Calculated properties

cubic CuSrH₃ (Pm3̄m, No. 221), at the lattice parameters of CuBaH₃; WC; theoretical Eg: 0.00 eV
Sc7InN8 (P2/m); r2SCANh; theoretical Eg: 1.43 eV
CdHgZnS3 (Imm2), on the lattice of CdHgZnSe3; AM05; theoretical Eg: 0.54 eV
trigonal Ti₃Mo₃C₂N₄ (P3̄m1, No. 164), [112̄0], [11̄00] shear strain component = +2.4%; r²SCAN; theoretical Eg: 0.00 eV
trigonal MgZnO₂ (P3m1, No. 156), under biaxial strain of +1.5% in the (112̄0) plane; LDA (VWN); theoretical Eg: 1.56 eV; vs expt.: Mg0.5Zn0.5O (alloy): band gap 4.5 eV (film)
cubic Ga₄As₃P (P4̄3m, No. 215); GW (G₀W₀@PBE); theoretical Eg: 1.22 eV; vs expt.: Ga4As3P (alloy, F-43m): band gap 1.72 eV (film, photoluminescence)
monoclinic In₅Ga₃P₃Sb₅ (Pm, No. 6); GGA-PBEsol; theoretical Eg: 0.00 eV
TaPI (P-6m2), P-6m2 order with 35% unlike pairs; PBE+D3(BJ); theoretical Eg: 0.00 eV
monoclinic CoV₂Se₄ (C2/m, No. 12); GGA-PBEsol; theoretical Eg: 0.00 eV
trigonal Mg₂CdZnO₄ (P3m1, No. 156), under biaxial strain of +3.6% in the (112̄0) plane; HSE06@PBE; theoretical Eg: 1.96 eV
AlCl3, sheet, +2% biaxial strain in its plane; DFT-LDA; theoretical Eg: 5.48 eV
tetragonal HfZr₃O₈ (P4̄m2, No. 115), -0.8% strain applied along the [001] axis; GGA-PBE; theoretical Eg: 4.06 eV
tetragonal TiTaRuCu (P4mm, No. 99); GGA-PBEsol; theoretical Eg: 0.00 eV
zinc blende InAs (F4̄3m, No. 216), +2% strain applied along the [111] axis; HSEsol; theoretical Eg: 0.24 eV; vs expt.: unstrained InAs (sphalerite, F-43m): band gap 0.36 eV (at Γ)
PtTe2, sheet; HSE; theoretical Eg: 1.16 eV
orthorhombic Pb₂Sn₂SeTe₃ (Pmmm, No. 47); HSE03; theoretical Eg: 0.00 eV